Relaxed structures from a DFT study of vanadium (V, which isn't a vacancy) on Si's site in Si (Fd-3m)

They can include metastable forms and reference structures, such as a clean host or a free molecule. Learned potentials proposed many of the starting structures, and made any amorphous part.

A periodic cell (Si53V, charge +1, net moment 4 μB), relaxed in HSE06:
54
Lattice="8.1665 -8.1665 0 8.1665 0 8.1665 0 -8.1665 8.1665" pbc="T T T"
Si 4.759 -3.393 2.051
Si 7.304 -5.938 2.229
Si 2.188 -0.826 2.186
Si 8.815 -10.243 3.418
Si 6.083 -7.523 3.43
Si 3.394 -4.771 3.389
Si 7.494 -8.844 4.766
Si 4.74 -6.117 4.773
Si 10.214 -6.129 4.767
Si 2.051 -3.42 4.767
Si 7.476 -3.383 4.765
Si 4.781 -0.689 4.762
Si 8.853 -12.942 6.125
Si 6.125 -10.209 6.115
Si 11.57 -10.206 6.114
Si 3.387 -7.48 6.131
Si 8.852 -7.485 6.123
Si 6.132 -4.771 6.116
Si 7.443 -0.728 7.425
Si 7.509 -11.553 7.462
Si 4.779 -8.829 7.461
Si 10.214 -8.847 7.47
Si 2.033 -6.132 7.476
Si 7.492 -6.125 7.474
Si 12.923 -6.14 7.469
Si 4.76 -3.412 7.459
Si 10.202 -3.415 7.466
Si 6.108 -12.902 8.788
Si 11.566 -12.939 8.799
Si 3.42 -10.216 8.787
Si 8.858 -10.203 8.841
Si 14.282 -10.225 8.812
Si 6.13 -7.48 8.84
Si 11.567 -7.489 8.841
Si 8.848 -4.767 8.84
V 8.785 -15.651 9.034
Si 10.237 -11.563 10.169
Si 12.931 -8.86 10.174
Si 7.498 -8.838 10.186
Si 4.772 -6.103 10.174
Si 10.206 -6.129 10.191
Si 7.476 -3.408 10.179
Si 11.607 -15.613 11.576
Si 8.902 -12.89 11.584
Si 14.296 -12.929 11.56
Si 6.14 -10.192 11.551
Si 11.576 -10.206 11.56
Si 8.852 -7.487 11.562
Si 12.935 -11.568 12.913
Si 10.221 -8.839 12.912
Si 7.498 -6.117 12.911
Si 14.304 -15.636 14.276
Si 11.579 -12.929 14.284
Si 8.871 -10.198 14.28

A periodic cell (Si53V, net moment 3 μB), relaxed in HSE06:
54
Lattice="8.1665 -8.1665 0 8.1665 0 8.1665 0 -8.1665 8.1665" pbc="T T T"
Si 4.765 -3.401 2.049
Si 7.316 -5.954 2.157
Si 2.212 -0.85 2.156
Si 8.832 -10.249 3.41
Si 6.081 -7.497 3.411
Si 3.393 -4.772 3.401
Si 7.492 -8.838 4.74
Si 10.205 -6.13 4.741
Si 4.738 -6.133 4.781
Si 2.033 -3.427 4.78
Si 7.496 -3.379 4.778
Si 4.788 -0.67 4.779
Si 8.862 -12.96 6.14
Si 6.127 -10.204 6.096
Si 11.577 -10.215 6.112
Si 3.371 -7.467 6.141
Si 8.848 -7.484 6.113
Si 6.118 -4.756 6.112
Si 7.506 -11.551 7.447
Si 4.779 -8.826 7.447
Si 12.92 -6.142 7.449
Si 10.193 -3.415 7.448
Si 10.213 -8.849 7.463
Si 1.995 -6.168 7.522
Si 7.484 -6.12 7.463
Si 4.763 -3.403 7.483
Si 7.528 -0.641 7.516
Si 6.095 -12.895 8.77
Si 11.558 -12.941 8.788
Si 3.437 -10.239 8.77
Si 8.851 -10.202 8.837
Si 14.301 -10.2 8.791
Si 6.129 -7.482 8.836
Si 11.565 -7.486 8.836
Si 8.846 -4.767 8.836
V 8.839 -15.659 9.143
Si 10.229 -11.568 10.169
Si 12.933 -8.86 10.17
Si 7.493 -8.84 10.193
Si 4.764 -6.106 10.17
Si 10.203 -6.129 10.195
Si 7.472 -3.401 10.171
Si 11.611 -15.637 11.573
Si 8.867 -12.89 11.572
Si 14.299 -12.935 11.552
Si 6.136 -10.197 11.567
Si 11.565 -10.199 11.552
Si 8.848 -7.486 11.572
Si 12.931 -11.567 12.896
Si 10.213 -8.845 12.926
Si 7.487 -6.121 12.925
Si 14.323 -15.666 14.303
Si 11.57 -12.932 14.264
Si 8.837 -10.179 14.302

A periodic cell (Si53V, charge -1, net moment 2 μB), relaxed in HSE06:
54
Lattice="8.1665 -8.1665 0 8.1665 0 8.1665 0 -8.1665 8.1665" pbc="T T T"
Si 4.765 -3.401 2.03
Si 7.425 -6.056 2.1
Si 2.108 -0.744 2.1
Si 8.852 -10.225 3.417
Si 6.108 -7.477 3.416
Si 3.402 -4.764 3.405
Si 7.488 -8.843 4.748
Si 10.21 -6.124 4.748
Si 4.753 -6.134 4.769
Si 2.032 -3.414 4.769
Si 7.497 -3.391 4.768
Si 4.775 -0.67 4.767
Si 8.859 -12.935 6.127
Si 6.128 -10.204 6.117
Si 11.571 -10.209 6.12
Si 3.396 -7.47 6.127
Si 8.849 -7.484 6.119
Si 6.123 -4.761 6.121
Si 7.478 -0.691 7.447
Si 7.489 -11.571 7.471
Si 4.76 -8.843 7.47
Si 10.21 -8.845 7.479
Si 2.037 -6.127 7.466
Si 7.487 -6.123 7.478
Si 12.938 -6.124 7.471
Si 4.762 -3.403 7.481
Si 10.21 -3.397 7.472
Si 6.117 -12.919 8.841
Si 11.565 -12.934 8.807
Si 3.415 -10.216 8.84
Si 8.848 -10.212 8.844
Si 14.292 -10.208 8.808
Si 6.119 -7.485 8.844
Si 11.577 -7.483 8.843
Si 8.849 -4.757 8.843
V 8.83 -15.67 8.95
Si 10.216 -11.579 10.191
Si 7.489 -8.844 10.199
Si 12.945 -8.848 10.19
Si 4.752 -6.117 10.191
Si 10.209 -6.124 10.2
Si 7.484 -3.388 10.19
Si 11.588 -15.655 11.581
Si 8.847 -12.91 11.582
Si 14.295 -12.93 11.552
Si 6.128 -10.205 11.57
Si 11.571 -10.204 11.553
Si 8.848 -7.484 11.572
Si 12.933 -11.567 12.912
Si 10.217 -8.848 12.924
Si 7.483 -6.117 12.924
Si 14.295 -15.659 14.287
Si 11.57 -12.93 14.284
Si 8.843 -10.205 14.287

A periodic cell (Si53V, charge +1), relaxed in HSE06:
54
Lattice="8.1665 -8.1665 0 8.1665 0 8.1665 0 -8.1665 8.1665" pbc="T T T"
V 8.465 -7.867 1.146
Si 7.465 -5.916 2.076
Si 4.767 -3.399 2.058
Si 2.251 -0.702 2.074
Si 8.863 -10.193 3.376
Si 6.137 -7.466 3.38
Si 3.396 -4.769 3.404
Si 7.518 -8.813 4.732
Si 4.727 -6.123 4.791
Si 10.219 -6.116 4.768
Si 2.042 -3.438 4.792
Si 7.477 -3.385 4.77
Si 4.781 -0.689 4.769
Si 6.146 -10.184 6.077
Si 11.569 -10.211 6.121
Si 8.861 -7.471 6.126
Si 6.122 -4.765 6.12
Si 8.829 -13.002 6.187
Si 3.329 -7.5 6.186
Si 7.515 -0.654 7.35
Si 7.503 -11.532 7.446
Si 4.799 -8.827 7.447
Si 10.218 -8.841 7.47
Si 7.491 -6.114 7.471
Si 12.927 -6.123 7.465
Si 4.722 -3.444 7.473
Si 10.212 -3.409 7.465
Si 1.806 -6.357 7.672
Si 11.488 -13.009 8.826
Si 6.098 -12.871 8.778
Si 3.463 -10.235 8.778
Si 8.854 -10.192 8.837
Si 14.304 -10.195 8.791
Si 6.141 -7.479 8.838
Si 11.573 -7.475 8.833
Si 8.858 -4.761 8.834
Si 10.237 -11.542 10.175
Si 7.499 -8.835 10.193
Si 12.957 -8.83 10.162
Si 4.789 -6.097 10.174
Si 10.213 -6.12 10.192
Si 7.501 -3.377 10.161
Si 14.307 -12.895 11.538
Si 11.607 -10.191 11.54
Si 11.644 -15.592 11.606
Si 8.911 -12.856 11.608
Si 6.142 -10.191 11.561
Si 8.854 -7.478 11.558
Si 12.946 -11.554 12.903
Si 10.233 -8.839 12.888
Si 7.491 -6.1 12.89
Si 14.286 -15.61 14.248
Si 8.894 -10.214 14.248
Si 11.588 -12.914 14.276

A periodic cell (Si53V, charge +1, net moment 2 μB), relaxed in HSE06:
54
Lattice="8.1665 -8.1665 0 8.1665 0 8.1665 0 -8.1665 8.1665" pbc="T T T"
V 8.722 -7.609 1.158
Si 4.772 -3.394 2.069
Si 7.301 -5.849 2.156
Si 2.314 -0.866 2.154
Si 8.837 -10.235 3.369
Si 6.095 -7.491 3.369
Si 3.388 -4.778 3.385
Si 7.514 -8.815 4.714
Si 10.207 -6.129 4.744
Si 4.727 -6.126 4.782
Si 2.041 -3.439 4.781
Si 7.484 -3.367 4.794
Si 4.801 -0.682 4.794
Si 6.144 -10.187 6.058
Si 11.568 -10.217 6.107
Si 8.854 -7.479 6.109
Si 6.115 -4.765 6.108
Si 8.842 -12.98 6.159
Si 3.35 -7.485 6.162
Si 7.511 -11.52 7.433
Si 4.81 -8.821 7.433
Si 12.913 -6.139 7.447
Si 10.196 -3.423 7.445
Si 10.214 -8.845 7.458
Si 7.487 -6.12 7.457
Si 4.722 -3.444 7.472
Si 7.515 -0.654 7.532
Si 1.918 -6.242 7.608
Si 6.077 -12.855 8.729
Si 3.477 -10.256 8.728
Si 11.524 -12.974 8.812
Si 8.855 -10.189 8.834
Si 14.269 -10.233 8.775
Si 6.142 -7.478 8.833
Si 11.561 -7.482 8.827
Si 8.85 -4.772 8.825
Si 12.93 -8.859 10.149
Si 10.232 -11.546 10.171
Si 7.5 -8.832 10.191
Si 4.785 -6.103 10.172
Si 10.198 -6.133 10.187
Si 7.473 -3.406 10.151
Si 11.639 -15.617 11.587
Si 8.888 -12.861 11.586
Si 14.305 -12.92 11.552
Si 6.149 -10.185 11.563
Si 11.58 -10.191 11.551
Si 8.85 -7.484 11.568
Si 12.936 -11.562 12.894
Si 10.212 -8.846 12.918
Si 7.486 -6.123 12.917
Si 14.33 -15.654 14.309
Si 11.575 -12.927 14.255
Si 8.849 -10.173 14.307

A periodic cell (Si53V, net moment 1 μB), relaxed in HSE06:
54
Lattice="8.1665 -8.1665 0 8.1665 0 8.1665 0 -8.1665 8.1665" pbc="T T T"
Si 4.764 -3.402 2.038
Si 7.393 -6.021 2.124
Si 2.141 -0.778 2.126
Si 8.842 -10.234 3.433
Si 6.101 -7.487 3.432
Si 3.4 -4.766 3.408
Si 7.49 -8.842 4.765
Si 4.748 -6.128 4.779
Si 10.209 -6.125 4.765
Si 2.038 -3.42 4.781
Si 7.491 -3.389 4.772
Si 4.776 -0.675 4.772
Si 8.838 -12.944 6.121
Si 6.122 -10.209 6.118
Si 11.575 -10.211 6.127
Si 3.388 -7.49 6.121
Si 8.849 -7.484 6.131
Si 6.122 -4.758 6.127
Si 1.986 -6.176 7.449
Si 7.523 -0.646 7.41
Si 7.495 -11.562 7.466
Si 4.768 -8.835 7.466
Si 10.213 -8.849 7.479
Si 7.484 -6.119 7.48
Si 12.928 -6.132 7.467
Si 4.764 -3.402 7.489
Si 10.203 -3.407 7.467
Si 11.54 -12.958 8.804
Si 6.109 -12.912 8.811
Si 3.421 -10.224 8.812
Si 8.85 -10.21 8.845
Si 14.32 -10.18 8.807
Si 6.122 -7.482 8.845
Si 11.573 -7.486 8.845
Si 8.847 -4.76 8.845
V 8.82 -15.681 9.035
Si 10.217 -11.581 10.183
Si 7.486 -8.847 10.195
Si 12.952 -8.843 10.185
Si 4.749 -6.118 10.183
Si 10.211 -6.121 10.197
Si 7.487 -3.383 10.185
Si 14.289 -12.923 11.539
Si 11.578 -10.207 11.539
Si 11.595 -15.64 11.593
Si 8.863 -12.902 11.593
Si 6.129 -10.204 11.571
Si 8.848 -7.485 11.559
Si 12.933 -11.566 12.904
Si 10.222 -8.849 12.898
Si 7.482 -6.112 12.898
Si 14.299 -15.637 14.272
Si 11.576 -12.925 14.283
Si 8.867 -10.201 14.272

A periodic cell (Si53V, charge +1, net moment 4 μB), relaxed in DD-RSH-CAM:
54
Lattice="8.1665 -8.1665 0 8.1665 0 8.1665 0 -8.1665 8.1665" pbc="T T T"
Si 4.759 -3.392 2.052
Si 7.295 -5.929 2.237
Si 2.194 -0.832 2.191
Si 8.816 -10.245 3.419
Si 6.082 -7.524 3.43
Si 3.394 -4.772 3.388
Si 7.495 -8.845 4.766
Si 4.74 -6.116 4.774
Si 10.215 -6.129 4.767
Si 2.051 -3.42 4.768
Si 7.476 -3.382 4.766
Si 4.78 -0.688 4.763
Si 8.856 -12.942 6.123
Si 6.125 -10.209 6.115
Si 11.57 -10.206 6.113
Si 3.387 -7.477 6.13
Si 8.852 -7.485 6.123
Si 6.133 -4.771 6.116
Si 7.439 -0.732 7.421
Si 7.511 -11.552 7.46
Si 4.778 -8.827 7.459
Si 10.215 -8.847 7.47
Si 2.035 -6.131 7.474
Si 7.492 -6.125 7.474
Si 12.922 -6.142 7.467
Si 4.76 -3.412 7.459
Si 10.201 -3.415 7.465
Si 6.107 -12.9 8.784
Si 11.567 -12.939 8.795
Si 3.422 -10.217 8.784
Si 8.858 -10.203 8.841
Si 14.282 -10.226 8.81
Si 6.13 -7.48 8.84
Si 11.567 -7.49 8.841
Si 8.847 -4.766 8.84
V 8.778 -15.652 9.052
Si 10.239 -11.563 10.168
Si 12.931 -8.861 10.173
Si 7.499 -8.837 10.186
Si 4.771 -6.102 10.173
Si 10.205 -6.13 10.19
Si 7.476 -3.407 10.178
Si 11.609 -15.614 11.576
Si 8.903 -12.888 11.585
Si 14.296 -12.93 11.56
Si 6.14 -10.191 11.551
Si 11.576 -10.207 11.56
Si 8.852 -7.487 11.563
Si 12.936 -11.569 12.913
Si 10.222 -8.838 12.913
Si 7.499 -6.117 12.911
Si 14.304 -15.638 14.273
Si 11.579 -12.928 14.284
Si 8.871 -10.198 14.278

A periodic cell (Si53V, charge -1, net moment 2 μB), relaxed in DD-RSH-CAM:
54
Lattice="8.1665 -8.1665 0 8.1665 0 8.1665 0 -8.1665 8.1665" pbc="T T T"
Si 4.765 -3.402 2.023
Si 7.406 -6.036 2.113
Si 2.129 -0.763 2.113
Si 8.852 -10.228 3.419
Si 6.106 -7.479 3.419
Si 3.405 -4.76 3.409
Si 7.49 -8.842 4.749
Si 4.752 -6.139 4.768
Si 10.208 -6.126 4.753
Si 2.027 -3.414 4.77
Si 7.503 -3.392 4.767
Si 4.773 -0.663 4.765
Si 8.863 -12.937 6.126
Si 6.128 -10.202 6.119
Si 11.575 -10.212 6.118
Si 3.395 -7.466 6.126
Si 8.847 -7.484 6.126
Si 6.12 -4.758 6.117
Si 7.473 -0.694 7.442
Si 7.493 -11.569 7.466
Si 4.761 -8.838 7.467
Si 10.214 -8.85 7.475
Si 2.044 -6.121 7.458
Si 7.483 -6.118 7.476
Si 12.935 -6.13 7.468
Si 4.761 -3.405 7.486
Si 10.205 -3.4 7.467
Si 6.113 -12.915 8.831
Si 11.563 -12.935 8.801
Si 3.417 -10.221 8.832
Si 8.847 -10.209 8.846
Si 14.292 -10.208 8.801
Si 6.124 -7.486 8.845
Si 11.572 -7.484 8.846
Si 8.849 -4.759 8.846
V 8.833 -15.667 8.972
Si 10.218 -11.579 10.186
Si 7.486 -8.847 10.205
Si 12.948 -8.849 10.186
Si 4.752 -6.117 10.185
Si 10.211 -6.122 10.204
Si 7.481 -3.387 10.187
Si 11.589 -15.651 11.583
Si 8.851 -12.909 11.584
Si 14.294 -12.931 11.552
Si 6.123 -10.21 11.575
Si 11.57 -10.203 11.551
Si 8.849 -7.485 11.575
Si 12.933 -11.565 12.911
Si 10.217 -8.849 12.925
Si 7.483 -6.117 12.924
Si 14.296 -15.663 14.287
Si 11.571 -12.931 14.285
Si 8.839 -10.203 14.287

A periodic cell (Si53V, charge +1), relaxed in DD-RSH-CAM:
54
Lattice="8.1665 -8.1665 0 8.1665 0 8.1665 0 -8.1665 8.1665" pbc="T T T"
V 8.471 -7.86 1.153
Si 7.463 -5.912 2.084
Si 4.767 -3.4 2.061
Si 2.255 -0.704 2.082
Si 8.86 -10.194 3.375
Si 6.136 -7.468 3.378
Si 3.395 -4.771 3.405
Si 7.518 -8.813 4.732
Si 4.726 -6.125 4.793
Si 10.22 -6.115 4.77
Si 2.042 -3.439 4.794
Si 7.476 -3.387 4.77
Si 4.779 -0.69 4.77
Si 6.147 -10.184 6.076
Si 11.568 -10.212 6.122
Si 8.86 -7.472 6.127
Si 6.12 -4.765 6.122
Si 8.825 -13.004 6.187
Si 3.327 -7.503 6.186
Si 7.504 -11.529 7.445
Si 4.802 -8.826 7.446
Si 7.522 -0.646 7.357
Si 10.219 -8.841 7.47
Si 7.492 -6.113 7.471
Si 12.928 -6.126 7.462
Si 4.719 -3.447 7.476
Si 10.209 -3.408 7.463
Si 1.803 -6.361 7.669
Si 11.483 -13.014 8.822
Si 6.099 -12.871 8.774
Si 3.462 -10.235 8.774
Si 8.855 -10.191 8.838
Si 14.306 -10.193 8.781
Si 6.142 -7.478 8.839
Si 11.574 -7.475 8.834
Si 8.858 -4.759 8.834
Si 10.24 -11.542 10.173
Si 7.5 -8.834 10.193
Si 12.96 -8.833 10.158
Si 4.789 -6.094 10.171
Si 10.213 -6.121 10.19
Si 7.497 -3.375 10.157
Si 14.308 -12.894 11.537
Si 11.608 -10.19 11.539
Si 11.646 -15.589 11.608
Si 8.915 -12.854 11.609
Si 6.143 -10.19 11.561
Si 8.854 -7.477 11.559
Si 12.946 -11.554 12.902
Si 10.232 -8.842 12.887
Si 7.488 -6.102 12.888
Si 14.288 -15.615 14.248
Si 8.89 -10.212 14.248
Si 11.589 -12.913 14.277

A periodic cell (Si53V, charge +1, net moment 2 μB), relaxed in DD-RSH-CAM:
54
Lattice="8.1665 -8.1665 0 8.1665 0 8.1665 0 -8.1665 8.1665" pbc="T T T"
V 8.74 -7.587 1.24
Si 4.767 -3.399 2.072
Si 7.237 -5.802 2.188
Si 2.363 -0.925 2.182
Si 8.833 -10.24 3.362
Si 6.086 -7.495 3.368
Si 3.382 -4.781 3.39
Si 7.514 -8.816 4.706
Si 10.2 -6.138 4.725
Si 4.722 -6.133 4.783
Si 2.034 -3.438 4.782
Si 7.484 -3.358 4.8
Si 4.811 -0.682 4.802
Si 6.145 -10.184 6.057
Si 11.569 -10.219 6.104
Si 8.851 -7.481 6.104
Si 6.114 -4.766 6.102
Si 8.853 -12.99 6.164
Si 3.339 -7.476 6.166
Si 7.52 -11.519 7.422
Si 4.81 -8.811 7.424
Si 12.901 -6.142 7.435
Si 10.192 -3.436 7.434
Si 10.213 -8.845 7.451
Si 7.488 -6.119 7.453
Si 4.736 -3.432 7.469
Si 1.93 -6.233 7.616
Si 7.541 -0.63 7.56
Si 6.068 -12.849 8.703
Si 3.483 -10.267 8.702
Si 11.535 -12.963 8.796
Si 8.855 -10.191 8.832
Si 14.281 -10.218 8.765
Si 6.143 -7.478 8.833
Si 11.562 -7.486 8.827
Si 8.847 -4.772 8.83
Si 12.927 -8.867 10.149
Si 7.463 -3.407 10.148
Si 10.232 -11.551 10.163
Si 7.503 -8.831 10.189
Si 4.78 -6.102 10.162
Si 10.199 -6.135 10.184
Si 11.649 -15.627 11.583
Si 8.88 -12.855 11.582
Si 14.305 -12.931 11.55
Si 6.149 -10.186 11.56
Si 11.571 -10.194 11.552
Si 8.85 -7.481 11.572
Si 12.94 -11.561 12.886
Si 10.208 -8.847 12.922
Si 7.483 -6.126 12.924
Si 11.57 -12.932 14.233
Si 14.337 -15.664 14.321
Si 8.842 -10.166 14.318

A periodic cell (Si53V, net moment 1 μB), relaxed in DD-RSH-CAM:
54
Lattice="8.1665 -8.1665 0 8.1665 0 8.1665 0 -8.1665 8.1665" pbc="T T T"
Si 4.764 -3.402 2.043
Si 7.366 -5.995 2.145
Si 2.169 -0.804 2.146
Si 8.84 -10.24 3.437
Si 6.095 -7.488 3.436
Si 3.398 -4.768 3.408
Si 7.49 -8.842 4.764
Si 4.746 -6.125 4.782
Si 10.209 -6.126 4.764
Si 2.041 -3.421 4.782
Si 7.488 -3.388 4.774
Si 4.778 -0.678 4.774
Si 8.837 -12.942 6.118
Si 6.122 -10.208 6.116
Si 11.575 -10.212 6.13
Si 3.389 -7.489 6.119
Si 8.848 -7.484 6.132
Si 6.121 -4.757 6.13
Si 1.986 -6.176 7.44
Si 7.519 -0.652 7.395
Si 7.496 -11.559 7.464
Si 4.771 -8.834 7.464
Si 10.213 -8.849 7.479
Si 7.484 -6.12 7.48
Si 12.925 -6.133 7.466
Si 4.765 -3.401 7.492
Si 10.203 -3.411 7.465
Si 11.537 -12.961 8.797
Si 6.101 -12.903 8.805
Si 3.429 -10.232 8.805
Si 8.851 -10.21 8.846
Si 14.322 -10.177 8.802
Si 6.122 -7.481 8.846
Si 11.573 -7.487 8.846
Si 8.846 -4.76 8.846
V 8.815 -15.686 9.058
Si 10.22 -11.582 10.18
Si 7.488 -8.845 10.194
Si 12.953 -8.844 10.183
Si 4.748 -6.115 10.18
Si 10.21 -6.123 10.196
Si 7.486 -3.382 10.182
Si 14.288 -12.922 11.537
Si 11.579 -10.209 11.536
Si 11.602 -15.639 11.596
Si 8.865 -12.896 11.597
Si 6.131 -10.202 11.57
Si 8.848 -7.485 11.56
Si 12.933 -11.566 12.903
Si 10.226 -8.849 12.895
Si 7.481 -6.109 12.895
Si 14.297 -15.633 14.268
Si 11.576 -12.926 14.281
Si 8.871 -10.204 14.267

A periodic cell (Si53V, net moment 3 μB), relaxed in DD-RSH-CAM:
54
Lattice="8.1665 -8.1665 0 8.1665 0 8.1665 0 -8.1665 8.1665" pbc="T T T"
Si 4.764 -3.402 2.037
Si 7.309 -5.947 2.179
Si 2.219 -0.858 2.179
Si 8.829 -10.252 3.417
Si 6.078 -7.499 3.418
Si 3.397 -4.768 3.395
Si 7.494 -8.837 4.745
Si 10.203 -6.132 4.742
Si 4.732 -6.133 4.782
Si 2.033 -3.432 4.782
Si 7.493 -3.372 4.78
Si 4.796 -0.674 4.781
Si 8.859 -12.958 6.139
Si 6.127 -10.204 6.096
Si 11.572 -10.21 6.108
Si 3.373 -7.47 6.14
Si 8.848 -7.484 6.117
Si 6.122 -4.761 6.108
Si 7.504 -11.549 7.451
Si 4.781 -8.827 7.451
Si 10.213 -8.847 7.467
Si 2.005 -6.159 7.513
Si 7.485 -6.119 7.468
Si 12.916 -6.138 7.451
Si 4.765 -3.401 7.472
Si 10.196 -3.419 7.45
Si 7.518 -0.651 7.505
Si 6.103 -12.904 8.769
Si 11.564 -12.935 8.78
Si 3.428 -10.23 8.769
Si 8.852 -10.204 8.839
Si 14.296 -10.203 8.785
Si 6.128 -7.481 8.839
Si 11.568 -7.486 8.838
Si 8.846 -4.764 8.839
V 8.839 -15.66 9.144
Si 10.228 -11.571 10.169
Si 12.935 -8.86 10.171
Si 7.49 -8.843 10.19
Si 4.761 -6.106 10.169
Si 10.208 -6.125 10.192
Si 7.471 -3.398 10.171
Si 11.616 -15.638 11.581
Si 8.866 -12.886 11.58
Si 14.299 -12.937 11.552
Si 6.132 -10.202 11.557
Si 11.564 -10.199 11.552
Si 8.848 -7.485 11.559
Si 12.932 -11.567 12.894
Si 10.209 -8.841 12.921
Si 7.49 -6.125 12.921
Si 14.319 -15.663 14.302
Si 11.569 -12.932 14.259
Si 8.84 -10.182 14.301
